DFT results

Task: estimate the SevenNet-0 (machine-learned potential) result for Ba3AuAg3 (C2/m, no. 12).
Answer: G_VRH 11.99 GPa, Hill-averaged Young's modulus 31.18 GPa, Poisson's ratio (Voigt–Reuss–Hill average) 0.300, longitudinal wave velocity of the polycrystalline aggregate 2.569 km/s, transverse sound velocity vt of the polycrystalline aggregate 1.373 km/s and Debye temperature derived from elastic moduli 139.9 K

Task: estimate the r2SCAN result for a (0001) film of Rh2Co (about 13 Å thick ({111} on the underlying cubic axes), with Ag for the outermost Rh) (remark: doubtful).
Answer: magnetic moment 0.88 Bohr magnetons per atom

Q: What does HSE06 give for a (10-10)-oriented CdCo2F6 surface (P-31m, no. 162) (13.4-Å-thick slab)?
A: The surface energy γ is 0.71 J/m^2.

Q: What does r2SCAN give for a (10-11)-oriented Ru2Rh surface (P-3m1, no. 164) (9.2-Å-thick slab)?
A: The electron work function is 4.84 eV.

Task: estimate the vdW-DF-cx result for La2BiO2 (I4/mmm, no. 139).
Answer: near-Fermi-level density of states (DOS, window half-width ≈ 0.4 eV) 0.164 states/eV per atom

Q: What does optB86b-vdW give for Cu substituting for Ni in IrNi2 (I4/mmm) (1 in 18)?
A: The near-Fermi-level density of states (DOS, window half-width ≈ 0.4 eV) is 1.646 states/eV per atom.

Q: What does HSE06 give for a (110)-oriented Ca5Ga surface (P4/mmm, no. 123) (10.6-Å-thick slab)?
A: The near-Fermi-level density of states (DOS, window half-width ≈ 0.2 eV) is 0.556 states/eV per atom.

Task: estimate the EAM (force field) result for CoPtCu4 (P-3m1, no. 164).
Answer: elastic stiffness coefficient c44 40.32 GPa, Poisson's ratio (Voigt–Reuss–Hill average) 0.349, longitudinal wave velocity of the polycrystalline aggregate 4.123 km/s, transverse sound velocity vt of the polycrystalline aggregate 1.987 km/s and Debye temperature derived from elastic moduli 289.9 K

Q: What does HSE06 give for W2Cr2CN3 (P-6m2, no. 187)?
A: The compression modulus is 389 GPa.

Q: What does PBEsol give for Ti2FePdSb2 (I-42d, no. 122)?
A: The conduction-band effective mass is 1.58 m_0.

Task: estimate the r2SCAN+rVV10 result for the point defect Rh_Ir in VMnIr2 (P4/mmm, no. 123) (on 1 of 16 sublattice sites) (remark: doubtful).
Answer: near-Fermi-level density of states (DOS, window half-width ≈ 0.4 eV) 0.824 states/eV per atom, DOS spin polarization near EF -35.62 %, total magnetization of the cell 15.23 μ_B and maximum local spin moment 3.256 μ_B

Q: What does PET-MAD-S 1.6 (machine-learned potential) give for Zr2TaGe6 (C222)?
A: The transverse sound velocity vt of the polycrystalline aggregate is 3.043 km/s and the Debye temperature derived from elastic moduli is 386.4 K.

Task: estimate the AM05 result for RbKIn2Sb2H2 (Pm, no. 6) (remark: doubtful: it includes the strain energy of another functional's geometry).
Answer: E_mix (ref. KInSbH and RbInSbH, both R3m) 0.336 meV atom⁻¹

Q: What does r2SCAN give for Fe3Pt2Pd (P2/m, no. 10) (remark: doubtful: it includes the strain energy of another functional's geometry)?
A: The E_f is -0.26 eV atom⁻¹.

Q: What does LAK give for the point defect Te_As (site 1 of 3) in In5Al3P5As3 (P3m1, no. 156) (on 1 of 9 sublattice sites)?
A: The theoretical largest spacing between adjacent energy levels near the Fermi level is 1.303 eV and the theoretical energy of the lowest unoccupied state relative to the highest occupied state is 0.000 eV.

Q: What does r2SCAN give for the point defect Hf_Ti (site 2 of 2) in TiTaRu2 (Cmmm, no. 65) (on 1 of 6 sublattice sites)?
A: The substitutional energy is 0.19 eV.

Experiment gives undoped Cu2HgGeS4 (high-temperature orthorhombic, Pmn21) a band gap of 1.6 eV.
Task: estimate the HSE06 result for the point defect Au_Hg in stannite Cu2HgGeS4 (on 1 of 4 sublattice sites).
Answer: theoretical largest spacing between adjacent energy levels near the Fermi level 1.070 eV and theoretical energy of the lowest unoccupied state relative to the highest occupied state 0.000 eV

Task: estimate the r2SCAN+rVV10 result for Sr4IrO6 (R-3c, no. 167).
Answer: maximum local spin moment 0.516 μ_B

Q: What does EAM (force field) give for Pd2Pt7AuAg (Cm, no. 8)?
A: The G_VRH is 58.14 GPa, the Hill-averaged Young's modulus is 162.2 GPa, the highest Γ-point phonon frequency of the simulation cell is 182.0 cm⁻¹, the E_mix (ref. Pd2Au8Ag and Pd2Pt8Ag, both C2/m) is 50.16 meV atom⁻¹, the Poisson's ratio (Voigt–Reuss–Hill average) is 0.395 and the longitudinal wave velocity of the polycrystalline aggregate is 4.216 km/s.

When undoped Sr2CaMoO6 (P21/c) is measured, the band gap is 2.7 eV (powder, diffuse reflectance).
Task: estimate the HSEsol result for the point defect K_Sr in double perovskite Sr2CaMoO6 (on 1 of 8 sublattice sites) (remark: doubtful).
Answer: theoretical largest spacing between adjacent energy levels near the Fermi level 2.089 eV

Q: What does TASK give for a two-dimensional (2D) nanosheet of Ge2S3Te?
A: The near-Fermi-level density of states (DOS, window half-width ≈ 0.4 eV) is 0.174 states/eV per atom.

Q: What does LDA give for a (100)-oriented Cd5SSe4 surface (Immm, no. 71) (7.9-Å-thick slab)?
A: The near-Fermi-level density of states (DOS, window half-width ≈ 0.2 eV) is 0.068 states/eV per atom.

Q: What does HSE06 give for the point defect Pt_Pd (site 1 of 4) in NbPd9Ag2 (P4/mmm, no. 123) (on 1 of 18 sublattice sites)?
A: The near-Fermi-level density of states (DOS, window half-width ≈ 0.4 eV) is 0.510 states/eV per atom.

Q: What does mBEEF give for the point defect Mo_W (site 3 of 3) in W3ReSe8 (Pmm2, no. 25) (on 1 of 6 sublattice sites) (remark: doubtful: the average over energy may be far from the value at the Fermi level itself, and can even change the other way)?
A: The near-Fermi-level density of states (DOS, window half-width ≈ 0.4 eV) is 0.215 states/eV per atom.